{"formula": "BaAlNbO5", "sg": "C2/c", "case": "F on O's site, site 8f at 0.2 0.43 0.9", "xc": "r²SCAN with HSE06 band edges", "remark": "further charges may be stable", "(+/0) CTL below the CBM [eV]": 0.59}
{"formula": "Co2FeAl (111) [Fm-3m] covered by niobium arsenide (001) [I41md]", "xc": "r²SCAN+rVV10", "remark": "the work of separation and contact potential missed their lab checks", "W_sep [J/m²]": 3.07, "contact potential difference Φ(film) − Φ(substrate) [eV]": 0.41}
{"formula": "ZnInGaO4", "sg": "R3m, no. 160", "case": "W-on-Ga substitution", "xc": "r²SCAN with HSE06 band edges", "remark": "further charges may be stable", "E_ZPL (hole capture, initial charge +2) [eV]": 2.27, "Eem (radiative h⁺ capture, initial charge +2) [eV]": 1.32}
{"formula": "NaVSe2", "sg": "R-3m, no. 166", "xc": "r²SCAN + SOC", "Se orbital moment for magnetization along [123] [μB]": 0.009}
{"formula": "SnNb2O6", "sg": "C2/c", "xc": "r²SCAN + SOC", "intrinsic Seebeck coefficient at 900 K [μV K⁻¹]": 560}
{"formula": "Rb2Li14Pb3O14", "sg": "Immm", "case": "Rb on Li's site, site 16o at 0.23 0.34 0.13, in the growth that favours it most", "xc": "r²SCAN with HSE06 band edges", "formation energy (EF = Eg/2) [eV]": 2.31}
{"formula": "NdVO4", "sg": "I41/amd", "case": "on the r2SCAN structure", "xc": "G0W0 from r²SCAN", "remark": "4f levels left out", "calculated band gap [eV]": 4.95, "experiment": "band gap = 3.72 eV (optical absorption)"}
{"formula": "Cd2SnSiP4", "sg": "I-4, no. 82", "case": "Mn-on-Sn substitution, optimal growth conditions for forming the defect", "xc": "r²SCAN with HSE06 band edges", "remark": "further charges may be stable", "formation energy (EF = Eg/2) [eV]": 1.13}
{"formula": "BaTe2O6", "sg": "Cmcm", "case": "Cl on O's site, site 4c at 0 0.73 0.25, in the growth that favours it most", "xc": "r²SCAN with HSE06 band edges", "formation energy in the +1 charge state with the Fermi level at the valence band maximum [eV]": -0.84}
{"formula": "OsB2", "sg": "P63/mmc, no. 194", "xc": "r2SCAN", "Vzz(Os) [×10²¹ V/m²]": -22.8, "quadrupole asymmetry parameter for osmium": 0.00, "Os NQCC (absolute value) [MHz]": 473, "highest Os NQR frequency [MHz]": 237}
{"formula": "melt-quenched amorphous S68Sb32", "xc": "r2SCAN", "εs": 13.779}
{"formula": "tilasite (CaMg(AsO4)F)", "xc": "r2SCAN", "hole Fröhlich coupling constant": 9.64}
{"formula": "KCoIrCl6", "sg": "C2, no. 5", "xc": "r²SCAN+U+rVV10", "Vzz(Ir) [×10²¹ V/m²]": 1.85, "quadrupole asymmetry parameter for iridium": 0.01, "Ir NQCC (absolute value) [MHz]": 36.5, "highest Ir NQR frequency [MHz]": 18.2}
{"formula": "CaIr2GeSi", "sg": "I4mm, no. 107", "case": "Ir-193 Mossbauer data", "xc": "r2SCAN", "quadrupole splitting (QS) at the Ir site [mm/s]": -0.90, "Vzz(Ir) [×10²¹ V/m²]": -5.44, "quadrupole asymmetry parameter for iridium": 0.70}
{"formula": "K2UO4", "sg": "I4/mmm", "case": "Ba on K's site, in the growth that favours it most", "xc": "r²SCAN with HSE06 band edges", "remark": "further charges may be stable", "formation energy in the 0 charge state with the Fermi level at the valence band maximum [eV]": 0.14}
{"formula": "Sc2Pt2Bi", "sg": "P4/mbm, no. 127", "xc": "r2SCAN", "Vzz(Pt) [×10²¹ V/m²]": -17.9, "quadrupole asymmetry parameter for platinum": 0.39}
{"formula": "ZnP2", "sg": "Pna21, no. 33", "case": "n-type carriers", "xc": "HSE06 + SOC", "absolute Seebeck coefficient S(T = 300 K) at doping level N = 1e+20 cm⁻³ [μV K⁻¹]": -141}
{"formula": "Hg2IrF8", "sg": "C2/m, no. 12", "xc": "r2SCAN", "average volume of mercury atoms by Bader partitioning [Å^3]": 17.2, "average volume of iridium atoms by Bader partitioning [Å^3]": 12.3, "average volume of fluorine atoms by Bader partitioning [Å^3]": 13.6}
{"formula": "Ca2AuN", "sg": "R-3m", "case": "197Au Mössbauer spectrum", "xc": "r2SCAN", "quadrupole splitting (QS) at the Au site [mm/s]": 1.70, "Vzz(Au) [×10²¹ V/m²]": 16.1, "quadrupole asymmetry parameter for gold": 0.00}
{"formula": "Lu2ZnO4", "sg": "C2/m", "case": "holes", "xc": "HSE06 + SOC", "absolute Seebeck coefficient S(T = 600 K) at doping level N = 1e+18 cm⁻³ [μV K⁻¹]": 691, "absolute Seebeck coefficient S(T = 600 K) at doping level N = 1e+19 cm⁻³ [μV K⁻¹]": 493, "absolute Seebeck coefficient S(T = 600 K) at doping level N = 1e+20 cm⁻³ [μV K⁻¹]": 300, "absolute Seebeck coefficient S(T = 600 K) at doping level N = 1e+21 cm⁻³ [μV K⁻¹]": 138}
{"formula": "Mg8Au", "sg": "I4/mmm, no. 139", "case": "Au-197 Mossbauer data", "xc": "r2SCAN", "quadrupole splitting (QS) at the Au site [mm/s]": 0.62, "Vzz(Au) [×10²¹ V/m²]": 5.86, "quadrupole asymmetry parameter for gold": 0.00}
{"formula": "Cs2Mn3S4", "sg": "Ibam, no. 72", "xc": "r2SCAN", "Néel transition temperature [K]": 184, "molecular-field ordering temperature [K]": 1030}
{"formula": "TcI2Cl2", "sg": "Immm", "xc": "r²SCAN + SOC", "orbital moment μL of Tc for b-axis magnetisation [μB]": 0.051, "m_orb(Tc) for M ∥ a [μB]": 0.045}
{"formula": "Fe2IrCu", "sg": "Cmmm", "case": "193Ir Mössbauer spectrum", "xc": "r2SCAN", "quadrupole splitting (QS) at the Ir site [mm/s]": -1.56, "Vzz(Ir) [×10²¹ V/m²]": -10.1, "quadrupole asymmetry parameter for iridium": 0.03}
{"formula": "YFeCo3B", "sg": "P6/mmm, no. 191", "xc": "r²SCAN + SOC", "magnetocrystalline anisotropy K [MJ/m³]": -1.32, "MAE [meV per magnetic atom]": -0.16}
{"formula": "YAuTe2", "sg": "R3m, no. 160", "xc": "r²SCAN+rVV10", "per-axis rms displacement of Y atoms from equilibrium at 0 K [angstrom]": 0.043, "per-axis rms displacement of Au atoms from equilibrium at 0 K [angstrom]": 0.042, "per-axis rms displacement of Te atoms from equilibrium at 0 K [angstrom]": 0.041}
{"formula": "Ba3IrCl2", "sg": "C2/m", "case": "193Ir Mössbauer spectrum", "xc": "r²SCAN+rVV10", "quadrupole splitting (QS) at the Ir site [mm/s]": -2.70, "Vzz(Ir) [×10²¹ V/m²]": -17.5, "quadrupole asymmetry parameter for iridium": 0.04}
{"formula": "RbPuV2O8", "sg": "C2/m", "xc": "HSE06", "calculated smallest direct gap [eV]": 2.60}
{"formula": "AuIn2 deposited on zinc oxide (10-10)", "xc": "r2SCAN", "specific interface energy γi [J/m²]": 0.98}
{"formula": "SrCaAu2Zn2", "sg": "P-3m1, no. 164", "case": "Au-197 Mossbauer data", "xc": "r2SCAN", "quadrupole splitting (QS) at the Au site [mm/s]": 2.53, "Vzz(Au) [×10²¹ V/m²]": 23.8, "quadrupole asymmetry parameter for gold": 0.00}
{"formula": "SrMgIr", "sg": "Pnma", "xc": "r2SCAN", "Vzz(Ir) [×10²¹ V/m²]": -11.4, "quadrupole asymmetry parameter for iridium": 0.12, "Ir NQCC (absolute value) [MHz]": 225, "highest Ir NQR frequency [MHz]": 113}
{"formula": "BaSrCa2Au", "sg": "P4/mmm, no. 123", "xc": "r2SCAN", "Vzz(Au) [×10²¹ V/m²]": 20.3, "quadrupole asymmetry parameter for gold": 0.00, "Au NQCC (absolute value) [MHz]": 268, "highest Au NQR frequency [MHz]": 134}